r2SCAN gives cubic In$_6$Zr [Fm$\bar{3}$m, No. 225] a formation energy of -0.17 eV/atom. r²SCAN+D4 gives Al3GaSe8 [P1] (remark: doubtful: it includes the strain energy of another functional's geometry) a formation energy of -0.68 eV/atom. r²SCAN+D3(BJ)-ATM gives Sc2AsPO6 [R3m] a formation energy of -2.67 eV/atom. r2SCAN gives tetragonal Ga$_2$Cr$_5$Zr [P$\bar{4}$m2, No. 115] a formation energy of 0.22 eV/atom. LDA predicts that rhombohedral LiNaRbAs [R3m, No. 160] (remark: doubtful: it includes the strain energy of another functional's geometry) has a formation energy of -0.46 eV/atom. r²SCAN-L gives tetragonal Ni$_2$Zr$_2$GeSi [P4mm, No. 99] a formation energy of -0.78 eV/atom. Measurements on PtCo (P4/mmm) find a formation enthalpy of -25 kJ/mol, or -0.13 eV/atom (thermochemical compilation). r2SCAN gives rhombohedral PtCo [R$\bar{3}$m, No. 166] a formation energy of -0.03 eV/atom. PBEsol gives monoclinic SnSe$_2$O$_6$ [P2$_1$/c, No. 14] a formation energy of -1.11 eV/atom. optB86b-vdW predicts that rhombohedral TaHf$_2$N$_2$ [R$\bar{3}$m, No. 166] has a formation energy of -1.31 eV/atom. rev-vdW-DF2 predicts that tetragonal Co$_3$CdO$_4$ [P$\bar{4}$m2, No. 115] (remark: not the ground state) has a formation energy of -0.83 eV/atom. r²SCAN+D3(BJ) predicts that tetragonal PtTa [P4/nmm, No. 129] has a formation energy of -0.68 eV/atom. SevenNet-0 (machine-learned potential) gives LiCaCO3F [P-6m2] a formation energy of -2.33 eV/atom. LDA gives tetragonal RbCsI$_2$ [P4/mmm, No. 123] a formation energy of -1.98 eV/atom. PBEsol gives double perovskite LuBa$_2$SbO$_6$ a formation energy of -2.82 eV/atom. PET-OMat-S (machine-learned potential) gives trigonal Bi$_2$Be$_2$LiNa [P$\bar{3}$m1, No. 164] a formation energy of -0.01 eV/atom. TPSS predicts that tetragonal LiKO [P4/nmm, No. 129] has a formation energy of -1.42 eV/atom. TM gives NbCoRuSi2 [I-4m2] a formation energy of -0.55 eV/atom. r2SCAN predicts that monoclinic AuAgSe$_2$ [C2/m, No. 12] has a formation energy of -0.14 eV/atom. r²SCAN+D3(BJ) gives tetragonal SnSc$_2$MgN$_4$ [I$\bar{4}$2m, No. 121] a formation energy of -1.20 eV/atom. r2SCAN gives cubic Mg$_3$GeO [Pm$\bar{3}$m, No. 221] a formation energy of -1.19 eV/atom. PET-OMAD-S (machine-learned potential) predicts that tetragonal Al$_2$CuAsSe$_2$ [I$\bar{4}$m2, No. 119] has a formation energy of -0.54 eV/atom. SCAN gives rhombohedral BeK$_2$RbCsAs$_2$ [R3m, No. 160] a formation energy of -0.52 eV/atom. r²SCAN+rVV10 gives monoclinic WNbSe$_4$ [P2/m, No. 10] a formation energy of -0.65 eV/atom. PET-OMat-S (machine-learned potential) gives hexagonal TiW$_3$C$_4$ [P$\bar{6}$m2, No. 187] a formation energy of -0.22 eV/atom. OFR2 predicts that AgIrCu [P4/nmm] (remark: doubtful: it includes the strain energy of another functional's geometry) has a formation energy of 0.25 eV/atom. PET-OMAD-S (machine-learned potential) predicts that triclinic GaB$_4$As$_2$P$_2$Sb [P1, No. 1] has a formation energy of -0.07 eV/atom. PBEsol gives orthorhombic Cd$_3$BeSeTe$_3$ [Pmm2, No. 25] a formation energy of -0.38 eV/atom. optB88-vdW gives rhombohedral HfSeH$_2$ [R$\bar{3}$m, No. 166] a formation energy of -0.78 eV/atom. r2SCAN gives cubic InSrBaAsO$_6$ [F$\bar{4}$3m, No. 216] a formation energy of -2.28 eV/atom. MACE-MPA-0 (machine-learned potential) gives MgCdZn2Te4 [R3m] a formation energy of -0.58 eV/atom. HSE06 predicts that cubic Ni$_6$BSn$_2$ [Fm$\bar{3}$m, No. 225] has a formation energy of -0.24 eV/atom. RPA@r²SCAN predicts that tetragonal PbS$_2$ [I4/mcm, No. 140] has a formation energy of -0.50 eV/atom.